Simulation summary

BiSbSeTe2 (R3m); rSCAN (remark: doubtful: it includes the strain energy of another functional's geometry); heat of formation: -0.22 eV per atom
Mn2CoNi12 (C2/m); MACE-MPA-0 (machine-learned potential); V/N: 11.1 Å³ per atom
stannite CZTS, Mn-on-Sn substitution, 1 in 4; PBEsol+SOC; total magnetization of the cell: 3.071 μB; largest local magnetic moment (spin contribution): 3.582 μB; largest absolute orbital contribution to an atom's magnetic moment: 0.010 μB
UBi2 (uranium dibismuthide) (P4/nmm); PBEsol (remark: not the ground state); density of states N(E) averaged over approximately EF ± 0.4 eV: 2.361 states/eV per atom; spin polarization near the Fermi level: 78.13 %; largest local magnetic moment (spin contribution): 1.970 μB [measured: ordered moment 2.1 μB (for U)]
Pd2Si (palladium silicide) (P31m), Sn-on-Pd substitution (4-fold site), 1 in 18; r2SCAN; cell parameter a: 6.637 Å; length of lattice vector c: 3.416 Å; average nearest-neighbor distance at the 4-coordinate dopant site: 2.711 Å; volume change per atom: 2.649 %
TaPt2Ni (Pmmn); BLYP (remark: doubtful: it includes the strain energy of another functional's geometry); heat of formation: -0.60 eV per atom
Ti4AgZn (P4/mmm); WC; density of states N(E) averaged over approximately EF ± 0.4 eV: 0.836 states/eV per atom
Ti2PSb (P63/mmc), Sn-on-Sb substitution, 1 in 8; r2SCAN+SOC; substitution energy: 0.84 eV
Mg8La (I4/mmm); PBEsol; density of states N(E) averaged over approximately EF ± 0.2 eV: 0.421 states/eV per atom
HgZn2SeTe2 (P1), neutral missing Te atom (site 1 of 4), 24-atom cell; PBEsol; calculated largest energy gap near the Fermi level: 0.399 eV; calculated energy of the lowest unoccupied state relative to the highest occupied state: 0.399 eV
NbOBr2 (niobium oxide dibromide) (C2), 2D form, 2 layers; mTASK; electron affinity (EA): 4.35 eV
VMoO5 (vanadyl molybdate) (Cm), (010) slab, 7.4 Å film; PBEsol; electron affinity (EA): 5.07 eV
Lu8O8H5F3 (R3m); r2SCAN; V/N: 12.0 Å³ per atom
HgZn4S4Se (Cm), neutral Zn vacancy (site 4 of 4), 30-atom cell; r2SCAN+D4 (remark: doubtful: the moment doesn't fit the electron count, so bands are partly filled on this k-mesh); total magnetization of the cell: 1.556 μB; largest local magnetic moment (spin contribution): 0.227 μB
Sc2Cr2CSi2 (C2/m); r2SCAN; wavenumber of the lowest-lying optical phonon at the Brillouin zone centre (negative if imaginary): 193.2 1/cm
Ba2RuN2 (I4/mmm), Lu-on-Ba substitution, 1 in 10; r2SCAN; cell parameter a: 4.162 Å; length of lattice vector c: 12.60 Å; average nearest-neighbor distance at the 5-coordinate dopant site: 2.328 Å; volume change per atom: -3.842 %
La3Ti2N6, (101)-oriented slab, about 8 Å thick (on the ordered crystal's own axes); PBEsol; density of states N(E) averaged over approximately EF ± 0.2 eV: 0.318 states/eV per atom
Mn2PdAu3 (Cmmm); N12; density of states N(E) averaged over approximately EF ± 0.4 eV: 0.612 states/eV per atom; largest local magnetic moment (spin contribution): 3.834 μB
(010)-oriented FeCoPt2 surface (Cm), 5.4 Å film; PBEsol; density of states N(E) averaged over approximately EF ± 0.2 eV: 1.038 states/eV per atom; spin polarization near the Fermi level: -61.30 %; largest local magnetic moment (spin contribution): 3.103 μB
La2AgCu3Al4 (P-4m2), Au-on-Ag substitution, 1 in 4; OFR2; density of states N(E) averaged over approximately EF ± 0.4 eV: 0.626 states/eV per atom
Ta2WVS8 (P-6m2); rVV10; spin polarization near the Fermi level: -12.89 %; largest local magnetic moment (spin contribution): 0.864 μB
Ti2AgAl3 (R-3m), Si-on-Al substitution, 1 in 12; r2SCAN; substitution energy: 0.17 eV
Sr2SnS3 (C2/c), (001) surface, 7.9 Å film; PBEsol; E_surf: 0.47 J/m²
AgCu3 (R-3m); BEEF-vdW; density of states N(E) averaged over approximately EF ± 0.2 eV: 0.284 states/eV per atom
SmTl (Pm-3m), neutral missing Sm atom, 32-atom cell, Sm-rich; r2SCAN (remark: doubtful: the cell isn't fully relaxed); E_form: 3.66 eV
(110)-oriented NiBi2 surface (Pa-3), 6.9 Å film; r2SCAN; density of states N(E) averaged over approximately EF ± 0.4 eV: 0.493 states/eV per atom
TaTi2Sn2Se10 (C2/m); r2SCAN+D3(BJ); density of states N(E) averaged over approximately EF ± 0.4 eV: 0.294 states/eV per atom
TiCrAl4Ga2 (P4/mmm); PBEsol (remark: doubtful); formation energy referenced to the P4/mmm phases of TiCrAl6 and TiCrGa6: -14.46 meV/atom
SrCaWO5 (P1); WC (remark: doubtful: it includes the strain energy of another functional's geometry); formation energy referenced to the C2 phases of Ca2WO5 and Sr2WO5: 10.60 meV/atom
Y2PdAg (P4/mmm); PBEsol+DMFT; maximum PM-phase persistent d-shell moment: 0.007 μB; max. d-shell μ_inst: 0.747 μB; quasiparticle mass enhancement factor m*/mb: 1.004
La4Cu4O4SSe3 (P4mm), neutral S interstitial, 32-atom cell, from the pure elements; r2SCAN+D3(BJ); E_form: 1.60 eV
(110)-oriented YbAu2 surface (I4/mmm), 12.9 Å film; SG4 (remark: doubtful); density of states N(E) averaged over approximately EF ± 0.2 eV: 0.283 states/eV per atom